| Compound | Space group | Case | experiment | Method | Remark | Volume [Å³/atom] |
|---|---|---|---|---|---|---|
| Ag₂CrPt₉ | P4/mmm | alternating spin-up and spin-down (110) planes | - | GGA-PBEsol | - | 15 |
| Cu₅La | F4̄3m | - | - | r²SCAN | - | 15 |
| La5Nb2O12 | C2/m | +2.25% uniaxial strain along [100] | - | r²SCAN | - | 16 |
| Co₃Hf₂Zr | P4/mmm | - | - | LDA | doubtful | 15 |
| Pb₂Si₃Sn₅ | Imm2 | under biaxial strain of +1% in the (001) plane | - | r²SCAN | - | 32 |
| C₂H₈ClN₅O | P1̄ | pressure: 2 GPa | C2H8ClN5O (P-1) at ambient pressure: volume 9.67 Å³/atom (120 K, diffraction) | r²SCAN+D3(BJ) | - | 9 |
| C₂H₂Cl₄ | P2₁/c | - | volume 18.25 Å³/atom (150 K, diffraction) | HSE06+D3 | - | 19 |
| Fe₂Ni₅Pt | Cmmm | under biaxial strain of +1% in the (001) plane | - | CHGNet 0.3.0 (machine-learned potential) | - | 12 |
| Cd₂Cs₂KMg₂RbSb₄ | Fmm2 | under uniaxial strain of -1.2% in the [100] direction | - | HSE | - | 35 |
| CV₂ | P3̄m1 | under uniaxial strain of +2.4% in the [0001] direction | unstrained CV2 (Pbcn): volume 10.99 Å³/atom (diffraction) | GGA-PBEsol | - | 11 |
| AlCo₂Mn | P4₂/mmc | - | - | GGA-PBEsol | - | 11 |
| BaHfO₈Sb₂ | C2/m | - | - | HSE | - | 18 |
| Al₉Cu₄Ni₂ | P3̄m1 | - | - | SevenNet-0 (machine-learned potential) | - | 15 |
| Nb₃Ru | Pm3̄n | under uniaxial strain of +1% in the [111] direction | - | r²SCAN | - | 17 |
| Al₃Ga₃N₂P₄ | P3m1 | under biaxial strain of -2.4% in the (112̄0) plane | - | HSE | - | 16 |
| O₈Pt₃ | R3̄ | under biaxial strain of -1% in the (0001) plane | - | GGA-PBEsol | - | 10 |
| AsLa₄S₃ | R3̄m | - | - | PET-OMat-S (machine-learned potential) | - | 26 |
| NbO₈Sc₂Ta | Pnc2 | - | - | MACE-MPA-0 (machine-learned potential) | - | 12 |
| Mo3Pt5 | Cmmm | - | - | HSE | - | 15 |
| Ga₄In₃P₃Sb₄ | R3m | under uniaxial strain of +0.75% in the [0001] direction | - | r²SCAN | - | 28 |
| FePt₄Zn | P4/mmm | - | - | PET-OMat-S (machine-learned potential) | - | 15 |
| Fe₅Pt₃ | P4/mmm | - | - | GGA-PBEsol | - | 13 |
| Ba2MnAl2O6 | R-3m | - | - | GGA-PBEsol | - | 15 |
| AlCs₂F₆ | P3̄m1 | pressure: 15 GPa | - | r²SCAN | - | 13 |